Computed values

hcp manganese was studied in DFT (PBE) (remark: doubtful), where its lowest optical phonon frequency at Γ (imaginary shown as negative) equals 108.2 cm^-1. PbSiS4 in I-4 was studied in PBE+D3(BJ), where its electron effective mass m* equals 0.60 m_e. Within SevenNet-l3i5 (machine-learned potential), Al3 Bi1 O6 in Cm (remark: without LO-TO splitting) is found to have a top zone-centre optical mode of 753 cm^-1. Within WC, Sb1 Sn1 Ti6 in P-6m2 (at a pressure of 7.5 GPa) is found to have a calculated electronic band gap of 0.00 eV. Cd6 Se5 Sn2 Te3 in Pm was studied in rVV10, where its crystal density equals 6.489 g/cm3, its ⟨dNN⟩ equals 2.909 Å, its unit-cell edge length a equals 8.492 Å, its b-axis lattice constant equals 4.267 Å, its length of lattice vector c equals 11.93 Å and its cell angle beta (conventional cell) equals 90.19 degrees. Within RPBE, Bi in C2/m is found to have a N(E) within ~0.4 eV of EF of 0.615 states/eV per atom. Within r²SCAN+rVV10, lead iron tantalate in Pmm2 (remark: not the ground state) is found to have a N(E) within ~0.2 eV of EF of 0.099 states/eV per atom, a DOS spin polarization near EF of -58.10 % and a maximum local spin moment of 4.105 μ_B. Experimentally, Pb2FeTaO6 (alloy, R3m) has an ordered moment of 3.08 μB (for Fe, 10 K, neutron powder diffraction). Li2MnO2 in P-3m1 was studied in rigid-ion Morse (force field), where its volume per atom equals 9.3 A^3/atom. In experiments on it, the volume is 9.38 Å³/atom (diffraction). Ir2 O5 Pb2 in P4/mmm was studied in DFT (PBEsol), where its volume per atom equals 13.7 A^3/atom. Within DFT (PBE), Fe4Co3 in R3 is found to have a unit-cell edge length a of 6.705 Å, a length of lattice vector c of 6.172 Å, a crystal density of 8.295 g/cm3, a ⟨dNN⟩ of 2.489 Å, a shortest bond length from Fe to its first coordination sphere of 2.489 Å and a longest Fe–neighbour distance in the first coordination sphere of 2.573 Å. tungsten mononitride in P6_3/mmc was studied in DFT (PBEsol), where its volume per atom equals 10.0 A^3/atom. Measurements on WN (P-6m2) find a volume of 10.23 Å³/atom (diffraction). Ga8 S1 Se5 Te2 in P3m1 (-1.5% uniaxial strain parallel to [11-20]) was studied in HSE06@PBE, where its calculated direct gap Eg,dir equals 0.917 eV. Ge2 Si4 W3 in Fmm2 ((010) biaxial strain, ε∥ = +1.6%, ε⊥ = 0) was studied in DFT (r2SCAN) (remark: doubtful), where its N(E) within ~0.2 eV of EF equals 0.103 states/eV per atom. Within DFT (PBE), B1 Er3 Ni2 Zn1 in Fd-3m is found to have a volume per atom of 18.4 A^3/atom. PbMgSeTe in P3m1 (at 4.5 GPa) was studied in revTPSS, where its volume per atom equals 30.9 A^3/atom. Within DFT (PBE), Au2 Cl3 Cs2 I3 in Fmm2 is found to have a unit-cell edge length a of 11.64 Å, a b-axis lattice constant of 11.69 Å, a length of lattice vector c of 11.52 Å, a crystal density of 4.857 g/cm3, a ⟨dNN⟩ of 2.782 Å and a shortest bond length from Au to its first coordination sphere of 2.323 Å. Ga3 In1 Se2 Te2 in P3m1 (biaxial ε∥ = +1%, (0001) plane) was studied in PBE+D3(BJ), where its strain energy per atom equals 1.285 meV atom⁻¹ and its mean in-plane stress (negative in compression) equals 0.783 GPa. GeSb in Fm-3m (+1% biaxial strain in the (001) plane) was studied in DFT (PBE), where its mean magnitude of the group velocity on the Fermi surface equals 13.84 10⁵ m/s, its strain energy per atom equals 2.229 meV atom⁻¹ and its mean in-plane stress (negative in compression) equals 1.514 GPa. Ba2ZrTiTe6 in P-3m1 was studied in DFT (PBE) (remark: doubtful: it includes the strain energy of another functional's geometry), where its formation energy per atom equals -1.11 eV atom⁻¹. Ba1 O6 Pb1 Sn2 in P4/mmm (+1.2% shear, axes [110] and [001]) was studied in PET-OMAD-S (machine-learned potential), where its strain energy per atom equals 0.508 meV atom⁻¹ and its shear stress equals 0.973 GPa. Mo3 S8 W1 in Imm2 ((010) biaxial strain, ε∥ = +1.6%, ε⊥ = 0) was studied in GFN1-xTB (tight binding) (remark: doubtful: it relaxed to a cell whose proportions differ from the given one's by over 8%), where its electron effective mass m* equals 0.79 m_e. Within DFT-LDA, Mg1 O5 Zn4 in C2/m is found to have a calculated direct gap Eg,dir of 1.750 eV. In the lab, Zn0.8Mg0.2O (alloy, Fm-3m) shows a smallest direct gap of 4.73 eV (film, abstract says band gap). Within DFT (PBEsol), Pb4 Se3 Te1 in C2/m is found to have a volume per atom of 29.6 A^3/atom. Within PBE+U, Co1 F5 Sr1 in C2/c is found to have a formation energy per atom of -3.12 eV atom⁻¹.